Computed values

MACE-MPA-0 (machine-learned potential) gives In2Ga2P3As (R3m, rhombohedral) ([0001] axis strained uniaxially by +3%) an average volume per atom of 24.8 A^3/atom. PBE predicts that CdHgTe2 (P3m1) (P3m1 order with 25% unlike pairs) has an average volume per atom of 36.6 A^3/atom. r²SCAN+rVV10 predicts that β-ZrNI (biaxial ε_∥ = -1.5%, (0001) plane) has an average volume per atom of 20.6 A^3/atom. PBEsol gives TaW3Ag (Cm, monoclinic) ([001] axis strained uniaxially by +1%) an average volume per atom of 16.3 A^3/atom. PBEsol predicts that Nb2MoVO8 (Cmm2, orthorhombic) (remark: not the ground state) has an average volume per atom of 11.0 A^3/atom. PBEsol predicts that C15 ZrMn2 (Fd-3m) has an average volume per atom of 13.8 A^3/atom. LDA predicts that ZrSSe (P3m1, trigonal) has an average volume per atom of 22.2 A^3/atom. r2SCAN gives stannite Cu2CdSiTe4 (I-42m, tetragonal) (at 8 gigapascals) an average volume per atom of 24.9 A^3/atom. PBEsol predicts that ZnWO4 (F-43m, cubic) has an average volume per atom of 25.9 A^3/atom. When ZnWO4 (P2/c) is measured, the volume is 11.03 Å³/atom (diffraction). PBE predicts that LaScO3 (P3m1) has an average volume per atom of 14.1 A^3/atom. Measurements on LaScO3 (Pnma) find a volume of 13.31 Å³/atom (diffraction). WC gives ZrSiC2 (R3m) an average volume per atom of 13.1 A^3/atom. SevenNet-0 (machine-learned potential) predicts that Li3In2 (P-3m1, trigonal) has an average volume per atom of 20.0 A^3/atom. As measured, Li3In2 (R-3m) has a volume of 19.18 Å³/atom (diffraction). MACE-MPA-0 (machine-learned potential) predicts that MgSiO3 (C2/m, monoclinic) has an average volume per atom of 10.4 A^3/atom. As measured, MgSiO3 (Pbca) has a volume of 10.40 Å³/atom (diffraction). MACE-MPA-0 (machine-learned potential) gives KCa4AsO3 (P-6m2, hexagonal) an average volume per atom of 24.2 A^3/atom. PET-OMat-S (machine-learned potential) predicts that A15 Cr3Si (biaxial ε_∥ = +2%, (110) plane) has an average volume per atom of 11.8 A^3/atom. Measurements on unstrained Cr3Si (Pm-3n) find a volume of 11.81 Å³/atom (diffraction). vdW-DF2 gives cubic perovskite BaZrO3 an average volume per atom of 16.0 A^3/atom. Experiment gives it a volume of 14.73 Å³/atom (diffraction). r2SCAN predicts that ordered CoGe0.5Si0.5 (P21, monoclinic) has an average volume per atom of 11.3 A^3/atom. r²SCAN+rVV10 gives ScInGeS (P3m1, trigonal) an average volume per atom of 24.8 A^3/atom. PBE+D3(BJ) gives Ga4TeSe3 (P3m1) an average volume per atom of 25.9 A^3/atom. PBE predicts that PrNi2AsP (P4/nmm, tetragonal) has an average volume per atom of 16.1 A^3/atom. PET-OMat-S (machine-learned potential) gives Ru3Co (P-6m2, hexagonal) (biaxial ε_∥ = +2%, (0001) plane) an average volume per atom of 13.5 A^3/atom. LDA predicts that GeBi2Se2Te2 (R3m, rhombohedral) has an average volume per atom of 28.2 A^3/atom. CHGNet 0.3.0 (machine-learned potential) gives Ba2FeTaO6 (P4/mmm, tetragonal) ([110] axis strained uniaxially by -4.5%) (remark: not the ground state) an average volume per atom of 13.7 A^3/atom. PBEsol predicts that FeNiB2 (Pmc21) has an average volume per atom of 7.7 A^3/atom. r2SCAN predicts that TaCrMo2N4 (P-6m2, hexagonal) ([11-20] axis strained uniaxially by -0.75%) has an average volume per atom of 9.7 A^3/atom. GFN1-xTB (tight binding) predicts that CSi7 (Amm2, orthorhombic) has an average volume per atom of 19.1 A^3/atom. PBEsol gives ordered In0.625Al0.375N (P3m1, trigonal) an average volume per atom of 13.6 A^3/atom. MACE-MPA-0 (machine-learned potential) predicts that SrYPt4C4 (F222, orthorhombic) (remark: doubtful: it relaxed to a cell whose proportions differ from the given one's by over 8%) has an average volume per atom of 14.9 A^3/atom. SevenNet-0 (machine-learned potential) gives Sr2HfNbO6 (P4/mmm, tetragonal) an average volume per atom of 14.0 A^3/atom. SevenNet-l3i5 (machine-learned potential) predicts that HfGeO4 (R-3m, rhombohedral) has an average volume per atom of 10.2 A^3/atom. In experiments on HfGeO4 (I41/a), the volume is 10.34 Å³/atom (diffraction). PBE gives BaSrHfSnO6 (F-43m, cubic) an average volume per atom of 14.3 A^3/atom. r2SCAN predicts that MoAl2 (Fm-3m, cubic) has an average volume per atom of 18.8 A^3/atom.